Calculated properties

We ran HSE06+D3 on PTeI (R3m) and found that its V/N is 27.7 Å3/atom.

We ran r²SCAN+rVV10 on NaSb (Cmcm) and found that its V/N is 29.6 Å3/atom. In experiments on NaSb (P21/c), the volume is 29.80 Å³/atom (diffraction).

We ran DFT-r2SCAN on LiAgIn2 (Fm-3m) and found that its V/N is 19.8 Å3/atom.

We ran DFT-r2SCAN on diaspore (AlO(OH)) (Pnma) and found that its V/N is 7.4 Å3/atom. Measurements on it find a volume of 7.38 Å³/atom (diffraction).

We ran r²SCAN+rVV10 on HfHg₂Cl₆ (I4̄) and found that its V/N is 31.5 Å3/atom.

When LuAP perovskite is calculated with r²SCAN+rVV10, the V/N is 9.8 Å3/atom.

We ran r²SCAN+rVV10 on KSb(BF4)F3 (R3m) and found that its V/N is 16.4 Å3/atom.

When GaZnPt (F4̄3m) is calculated with DFT-PBE, the V/N is 17.9 Å3/atom.

When Sn₃Ir₂RhAc₃ (P6̄2m) is calculated with DFT-r2SCAN, the V/N is 24.7 Å3/atom.

When Be₂LaSi₂ (I4/mmm) is calculated with r²SCAN+rVV10, the V/N is 16.0 Å3/atom.

When PtBaBr₄ (I4/mcm) is calculated with rev-vdW-DF2, the V/N is 32.4 Å3/atom.

We ran DFT-r2SCAN on Ag₇Mg (P4/mmm) and found that its V/N is 17.5 Å3/atom.

We ran DFT-r2SCAN on LaRe2Si2 (I4/mmm) and found that its V/N is 18.3 Å3/atom. Measurements on LaRe2Si2 (Imma) find a volume of 18.08 Å³/atom (diffraction).

When AuTlTe₂ (C2/m) is calculated with r²SCAN+rVV10, the V/N is 31.9 Å3/atom.

When HgLa₂O₄ (P3̄m1) is calculated with DFT-r2SCAN, the V/N is 18.9 Å3/atom.

When CsPd5BiS2 (P4/mmm) is calculated with r²SCAN+rVV10, the V/N is 20.2 Å3/atom.

We ran r²SCAN+rVV10 on SnMgLi₂Te₄ (Pc) and found that its V/N is 32.5 Å3/atom.

When Tb3Te4Br (Pnma) is calculated with DFT-r2SCAN, the V/N is 31.9 Å3/atom.

We ran DFT-r2SCAN on Al₂Pt₂NiSr (Cmmm) and found that its V/N is 17.3 Å3/atom.

When Na₅H₃O (Cm) is calculated with rev-vdW-DF2, the V/N is 16.9 Å3/atom.

We ran DFT-r2SCAN on BiPd₂Sb (P6̄m2) and found that its V/N is 22.6 Å3/atom.

We ran r²SCAN+rVV10 on BaCuH3 (Pm-3m) and found that its V/N is 11.8 Å3/atom.

We ran DFT-r2SCAN on VTiC₂ (R3̄m) and found that its V/N is 9.5 Å3/atom.

When SrCaO₄ (P2/c) is calculated with DFT-HSE06, the V/N is 13.9 Å3/atom.

We ran r²SCAN+rVV10 on Bi₂SrLiBr (I4/mmm) and found that its V/N is 28.8 Å3/atom.

When monoclinic double perovskite HoSr₂SbO₆ is calculated with DFT-r2SCAN, the V/N is 14.0 Å3/atom.

When BaPdAl3 (I4mm) is calculated with DFT-PBEsol, the V/N is 21.8 Å3/atom.

We ran DFT-r2SCAN on ThYbLa₂ (P4/mmm) and found that its V/N is 34.5 Å3/atom.

We ran DFT-HSE06 on TlYGe2O7 (C2) and found that its V/N is 13.9 Å3/atom.

We ran r²SCAN+rVV10 on Na2TlBi (Fm-3m) and found that its V/N is 27.2 Å3/atom.

We ran r²SCAN+rVV10 on Cr2Se3 (R-3c) and found that its V/N is 19.8 Å3/atom. In the lab, Cr2Se3 (R-3) shows a volume of 19.49 Å³/atom (diffraction).

We ran rev-vdW-DF2 on MoTe4I (P-1) and found that its V/N is 32.3 Å3/atom.